First-principles data

When trigonal Se is calculated with r2SCAN+D3(BJ) (remark: doubtful), the hole effective mass (harmonic mean over directions) is 0.362 m₀. When it is measured, the hole mass is 1.4 m_e (trigonal, density-of-states).
We ran DFT (LDA) on tetragonal BaMn2As2 in I4/mmm ((001) biaxial strain, ε = -1%) (remark: doubtful) and found that its density of states within about 0.2 eV of the Fermi energy is 0.443 states/eV per atom.
We ran DFT-PBEsol on beta-Si3N4 (+3.6% equibiaxial strain in (0001), other strain components zero) and found that its calculated minimum direct band gap is 3.961 eV. In the lab, unstrained Si3N4 (γ, spinel, Fd-3m) shows a band gap of 5.05 eV.
We ran DFT-PBE on tetragonal InPS4 in I-4 (+3% uniaxial deformation along [100], cell otherwise fixed) and found that its static ε_r is 8.9.
We ran DFT-PBEsol on a 2D sheet of BiSc5Se2Te7 and found that its electron band mass is 0.47 m₀.
When monoclinic InAl2Sb3 in Cm (Cm ordered phase, 44% dissimilar pairs) is calculated with DFT-PBE, the calculated density is 4.595 g cm⁻³, the ⟨d_NN⟩ is 2.719 Å, the unit-cell parameter a is 23.34 Å, the b lattice parameter is 4.507 Å, the c is 7.780 Å and the angle β between the conventional lattice vectors a and c is 109.4 °.
We ran PBEsol+U on rhombohedral TiV3O6 in R3m and found that its density of states within about 0.2 eV of the Fermi energy is 0.388 states/eV per atom, its spin polarisation near the Fermi level is 98.39 % and its largest single-site spin moment (m_max) is 1.371 μB.
We ran DFT-PBEsol on hexagonal Y3CF5 in P-62m (remark: doubtful) and found that its hole effective mass (harmonic mean over directions) is 0.569 m₀.
We ran DFT (LDA) on trigonal WSSe in P-3m1 and found that its calculated minimum direct band gap is 1.767 eV. When WSSe (alloy, P63/mmc) is measured, the optical gap is 1.77 eV (1 layer, micro-photoluminescence peak).
We ran r2SCAN0 on rhombohedral ordered MgSn0.5Si0.5O3 in R3 (cell parameters taken from Mg2SnGeO6) and found that its calculated minimum direct band gap is 6.262 eV.
When CSi4 in C2/m is calculated with DFT-PBEsol, the calculated electronic band gap is 0.00 eV. As measured, Si0.8C0.2 (alloy, amorphous) has a band gap of 2.0 eV (film, plasma-deposited from SiH4 and C2H4).
We ran DFT-PBE on hexagonal ScAuGa in P63mc and found that its unit-cell parameter a is 4.450 Å, its c is 6.520 Å, its calculated density is 9.256 g cm⁻³, its ⟨d_NN⟩ is 2.710 Å, its smallest first-neighbour distance of gallium is 2.583 Å and its distance from gallium to the furthest atom in its first coordination sphere is 2.583 Å.
We ran r2SCAN+D3(BJ) on IrO2 in P42/mnm and found that its density of states within about 0.2 eV of the Fermi energy is 0.468 states/eV per atom.
We ran DFT-PBEsol on wurtzite CdS in P63mc (ε_[0001] = +2.4%, uniaxial) and found that its average lateral strain is -0.761 %.
When monoclinic ordered In0.875Al0.125P0.875As0.125 in Pm is calculated with DFT-PBEsol, the electron band mass is 0.05 m₀.
We ran DFT (LDA) on cubic SrSe in Fm-3m ([001]–[110] shear strain: +2.4%) and found that its frequency of the lowest Γ-point optical mode (negative values denote imaginary frequencies) is 142.2 cm^-1, its ⟨ε_∞⟩ is 5.568 and its long-wavelength refractive index n_∞ averaged over polarisation directions is 2.360. Measurements on unstrained SrSe (Fm-3m) find a refractive index of 2.19 (at 656 nm). Measurements on unstrained SrSe (rock-salt, Fm-3m) find an electronic permittivity of 4.9.
When trigonal HfMoCP in P3m1 is calculated with DFT-PBE (remark: doubtful: it includes the strain energy of another functional's geometry), the E_f is -0.48 eV per atom.
When sinoite (Si2N2O) (ε_[100] = -1%, uniaxial) is calculated with PET-OMat-S (machine-learned potential), the V/N is 12.1 Å³ per atom. In the lab, unstrained Si2N2O (Cmc21) shows a volume of 11.76 Å³/atom (diffraction).
When cuprite (Cu2O) is calculated with vdW-DF-C09, the V/N is 12.8 Å³ per atom. In the lab, it shows a volume of 12.96 Å³/atom (diffraction).
When trigonal LiBaGaF6 in P-31m is calculated with LAK (remark: doubtful: it includes the strain energy of another functional's geometry), the energy relative to the P-31c ordering is 334.4 meV/atom.
We ran DFT (LDA) on PbMn2SeTe2 in Imm2 (on the lattice of PbMg2SeTe2) and found that its total magnetic moment per atom is 1.67 μ_B/atom.
When monoclinic Ti2ZrMoC4 in P2/m is calculated with PET-MAD-S 1.6 (machine-learned potential), the frequency of the lowest Γ-point optical mode (negative values denote imaginary frequencies) is 49.55 cm^-1.
We ran PBE+D3(BJ) on rhombohedral BiIn2GaSe6 in R3 ([11-20]–[0001] shear strain: +3.6%) and found that its calculated minimum direct band gap is 0.928 eV.
We ran PET-OMat-S (machine-learned potential) on a 2D sheet of FeSe (strained +1.5% along both in-plane axes) and found that its strain energy E_s is 2.902 meV/atom and its average in-plane stress σ_2D (+ tensile, − compressive) is 0.862 N/m.